Calculated properties

| Crystal | Symmetry | Case | experiment | Functional | Remark | Result |
|---|---|---|---|---|---|---|
| Ta3AlC2 | P63/mmc | - | - | DFT-PBE | - | density of states within about 0.4 eV of the Fermi level 0.204 states/eV per atom |
| PdCo | R-3m, #166 | -0.75% biaxial strain in the (0001) plane | unstrained Co0.5Pd0.5 (alloy, Fm-3m): ordered moment = 1.97 μB (for Co, magnetic diffuse neutron scattering) | DFT-PBEsol | not the ground state | density of states within about 0.4 eV of the Fermi level 1.546 states/eV per atom; largest spin moment on one atom 1.822 μB; energy relative to the unstrained cell 1.880 meV/atom; mean in-plane stress, positive in tension -3.172 GPa |
| Ag6SbAsO8 | P23, #195 | - | - | DFT (r2SCAN) | - | density of states within about 0.4 eV of the Fermi level 0.331 states/eV per atom |
| Co3NiSi8 | Pm-3m, #221 | +1.6% uniaxial strain along [001] | - | DFT-PBE | - | density of states within about 0.4 eV of the Fermi level 0.305 states/eV per atom; energy relative to the unstrained cell 0.903 meV/atom; uniaxial stress, positive in tension 1.544 GPa |
| B6N5As | Amm2, #38 | - | - | revPBE+D3(BJ) | - | density of states within about 0.4 eV of the Fermi level 0.085 states/eV per atom |
| In4B4As3Sb5 | Pmm2 | +0.75% uniaxial strain along [100] | - | DFT-PBEsol | - | density of states within about 0.4 eV of the Fermi level 0.197 states/eV per atom; energy relative to the unstrained cell 0.093 meV/atom; uniaxial stress, positive in tension 0.378 GPa |
| MnVO4 | P21/c | +2.4% biaxial strain in the (010) plane | - | DFT-PBE | - | density of states within about 0.4 eV of the Fermi level 0.336 states/eV per atom; spin polarisation near the Fermi level 68.86 %; largest spin moment on one atom 2.767 μB; energy relative to the unstrained cell 10.69 meV/atom; mean in-plane stress, positive in tension 7.331 GPa |
| ReMoO6 | P4/nmm | -4.5% biaxial strain in the (001) plane | - | r²SCAN+SOC | - | density of states within about 0.4 eV of the Fermi level 0.152 states/eV per atom |
| WCoGe | P-62m | spins ferromagnetic | - | LDA (VWN) | - | density of states within about 0.4 eV of the Fermi level 1.124 states/eV per atom; spin polarisation near the Fermi level -8.26 %; largest spin moment on one atom 0.439 μB |
| V3PdHg8 | P4/mmm | - | - | DFT-PBEsol | doubtful: the average over energy may be far from the value at the Fermi level itself, and can even change the other way | density of states within about 0.4 eV of the Fermi level 0.756 states/eV per atom |
| ScMn6Sn3Si3 | P-6m2 | +2.4% biaxial strain in the (0001) plane | - | DFT-PBEsol | - | density of states within about 0.4 eV of the Fermi level 0.586 states/eV per atom; spin polarisation near the Fermi level 3.23 %; largest spin moment on one atom 2.081 μB; energy relative to the unstrained cell 14.17 meV/atom; mean in-plane stress, positive in tension 6.392 GPa |
| ZrMoSe2Te2 | Pm, #6 | on the lattice of TiMoSe2Te2 | - | DFT-PBE | - | density of states within about 0.4 eV of the Fermi level 0.643 states/eV per atom |
| TiPtSi | Pnma, #62 | on the lattice of TiNiSi | - | WC | - | density of states within about 0.4 eV of the Fermi level 0.345 states/eV per atom |
| VCoSi | Pnma, #62 | - | - | r²SCAN+rVV10 | - | density of states within about 0.4 eV of the Fermi level 0.618 states/eV per atom |
| W2VN3 | Pmn2_1, #31 | on the lattice of Nb2VN3 | - | DFT-PBE | - | density of states within about 0.4 eV of the Fermi level 0.555 states/eV per atom |
| Zr3Ti4N7 | C2/m, #12 | - | - | WC | - | density of states within about 0.4 eV of the Fermi level 0.403 states/eV per atom |
| Co3InN | Pm-3m, #221 | spins ferromagnetic | - | DFT-PBEsol | - | density of states within about 0.4 eV of the Fermi level 0.798 states/eV per atom; spin polarisation near the Fermi level -37.26 %; largest spin moment on one atom 0.858 μB |
| B2NAs | P3m1, #156 | at 2 GPa | - | optB88-vdW | - | density of states within about 0.4 eV of the Fermi level 0.163 states/eV per atom |
| TaNbCN | R-3m, #166 | R-3m order with 25% unlike pairs | - | DFT (r2SCAN) | - | density of states within about 0.4 eV of the Fermi level 0.284 states/eV per atom |
| InB5N6 | P3m1 | - | - | DFT-PBE | - | density of states within about 0.4 eV of the Fermi level 0.131 states/eV per atom |
| CoAgCu | P3m1, #156 | - | - | optB88-vdW | - | density of states within about 0.4 eV of the Fermi level 0.879 states/eV per atom; largest spin moment on one atom 1.632 μB |
| Fe3Co8Pd | P2/m | +2% biaxial strain in the (010) plane, other dimensions held | - | DFT-PBEsol | - | density of states within about 0.4 eV of the Fermi level 1.099 states/eV per atom; spin polarisation near the Fermi level -55.42 %; largest spin moment on one atom 2.673 μB; mean in-plane stress, positive in tension 8.583 GPa |
| Ta3V7Si6 | P-62m | on the lattice of Ta3V7Ge6 | - | DFT-PBE | - | density of states within about 0.4 eV of the Fermi level 0.783 states/eV per atom |
| HfTi2TaSi8 | Pm, #6 | at 4 GPa | - | DFT (r2SCAN) | - | density of states within about 0.4 eV of the Fermi level 0.329 states/eV per atom |